Computed values

According to r2SCAN meta-GGA, LaWN3 in R3c has a net magnetization of 0.0 μB per atom.
According to r2SCAN meta-GGA, hexagonal dysprosium oxide has an enthalpy of formation of -3.9 eV atom⁻¹. Measurements on Dy2O3 (C-type cubic (bixbyite), Ia-3) find a formation enthalpy of -1860 kJ/mol (298 K).
According to MPB, on r²SCAN with the gap of HSE06, MgZnTi2O6 in R3 has a lower wavelength bound of a waveguide's anomalous-dispersion regime of 619 nm.
According to r2SCAN meta-GGA, Co4Rh2O9 in P-3c1 has an enthalpy of formation of -1.1 eV atom⁻¹.
According to r2SCAN meta-GGA, In2Al3As5 in Imm2 has an electronic contribution to the dielectric constant from r2SCAN of 9.45.
At the r2SCAN meta-GGA level, Fe2ZnAl3 in C2 shows an average volume per atom of 13 Å^3/atom.
According to r2SCAN meta-GGA, a (01-11)-oriented Ra2SiO4 surface in P-3m1 has a surface energy σ of 0.5 J/m2.
At the r2SCAN meta-GGA level, Sr4Ni3H12 in Im-3m shows a volumetric mass density of 4.46 g/cm3, an energy relative to competing phases of -4 meV/atom, a cohesive energy E_c of 3.10 eV atom⁻¹ and an electronic density of states at the Fermi level N(E_F) of 0.16 per eV per atom.
At the Boltzmann equation in r²SCAN+U, with Cd's mass set to 24.3 level, CdV2O4 in I41/a (temperature: 300, mass of: Cd, mass: 24.3) shows a r2SCAN+U BTE mode-averaged phonon linewidth normalized by frequency at room temperature with mass substitution on one element of 1.31 %, a κ_C/(κ_P + κ_C) at room temperature (phonon BTE, r2SCAN+U, mass substitution on one element) of 2.83 %, a ratio of four-phonon to total scattering for heat-transporting modes at room temperature in an r2SCAN+U BTE calculation with the mass of one atomic species altered of 3.8 % and a κ-weighted median phonon MFP at room temperature with mass substitution on one element (Boltzmann transport, r2SCAN with Hubbard U) of 62.0 nm.
At the r²SCAN+rVV10 level, Cu3ScSe3 in R-3 shows a volumetric mass density of 6.17 g/cm3, an energy relative to competing phases of 23 meV/atom and a cohesive energy E_c of 4.31 eV atom⁻¹. In the lab, Cu3ScSe3 (trigonal, Cu2Gd2/3Se2 type) shows a density of 6.34 g/cm³ (X-ray).
At the HSE06 hybrid DFT level, ZnAl2S4 in Fd-3m shows a computed band gap E_g of 3.4 eV. Measurements on it find a band gap of 3.42 eV (spinel).
At the r2SCAN meta-GGA level, aluminum vanadate in P-1 shows a bulk modulus K of 172 GPa.
According to r2SCAN meta-GGA, AuSbS2 in P3121 has an enthalpy of formation of -0.2 eV atom⁻¹.
According to r²SCAN+U, TaWO4 in Cmmm has a shear modulus G of 78 GPa and an elastic modulus of 210 GPa.
According to r2SCAN meta-GGA, Cu3TiTa3O11 in C2221 has a shear modulus G of 87 GPa and an elastic modulus of 229 GPa.
At the r2SCAN meta-GGA level, PbGe3O8 in Cmmm shows a volumetric mass density of 7.36 g/cm3, an energy relative to competing phases of 91 meV/atom and a cohesive energy E_c of 4.62 eV atom⁻¹.
According to r2SCAN meta-GGA, GePS in Pnma has an average volume per atom of 27 Å^3/atom.
At the AMSET, without screening, in r²SCAN with spin-orbit coupling level, Ag2HgSiTe4 in I-4 (temperature: 600, carriers: holes, doping: 19) shows a hole mobility at 600 K (AMSET) of 21 cm²/(V s), a thermoelectric power from AMSET for 10¹⁹ holes/cm³ at 600 K of 394 μV/K and a maximum p-type power factor at 600 K from AMSET of 12.5 μW/(cm K²).
According to r²SCAN+rVV10, Zn4P2Te in Fd-3m has a shear modulus G of 39 GPa and an elastic modulus of 98 GPa.
At the r2SCAN meta-GGA level, DyZrSb in I4/mmm (remark: 4f moments left out; the magnetic order is undecided) shows a largest local moment of 0.05 Bohr magnetons, a J_s of 0.03 T, an absolute spin polarisation at the Fermi level of 11 % and an energy by which FM order is favored over the best competing order of 0.0 meV per magnetic atom. Measurements on it find an ordered moment of 4.6 μB (powder, for Dy, 2 K, neutron diffraction).
According to r2SCAN meta-GGA, Li2BeGeS4 in Pna21 has a κ_ph,a (300 K, r2SCAN BTE) of 8.25 W/mK, a κ_L along b at room temperature (r2SCAN, phonon BTE) of 8.92 W/mK, a κ_ph ∥ c (300 K, BTE, r2SCAN) of 12.60 W/mK, a Λ_50 at room temperature (phonon BTE, r2SCAN) of 110.9 nm, a r2SCAN-BTE orientationally averaged lattice thermal conductivity at room temperature in the isotopically pure limit of 10.20 W/mK and a relative weight of four-phonon processes in the scattering of heat-conducting phonons at room temperature (r2SCAN Boltzmann transport) of 6.9 %.
According to r²SCAN+rVV10, Pb4Bi3 in P63/m has a computed band gap E_g of 0.0 eV.
At the DFT (PBEsol) level, a (10-11)-oriented Nb2RhC surface in R-3m shows a vacuum work function of 4.0 eV.
At the rev-vdW-DF2 level, SiN2S2O8F6 in C2/m shows a volumetric mass density of 2.35 g/cm3 and an energy relative to competing phases of 34 meV/atom.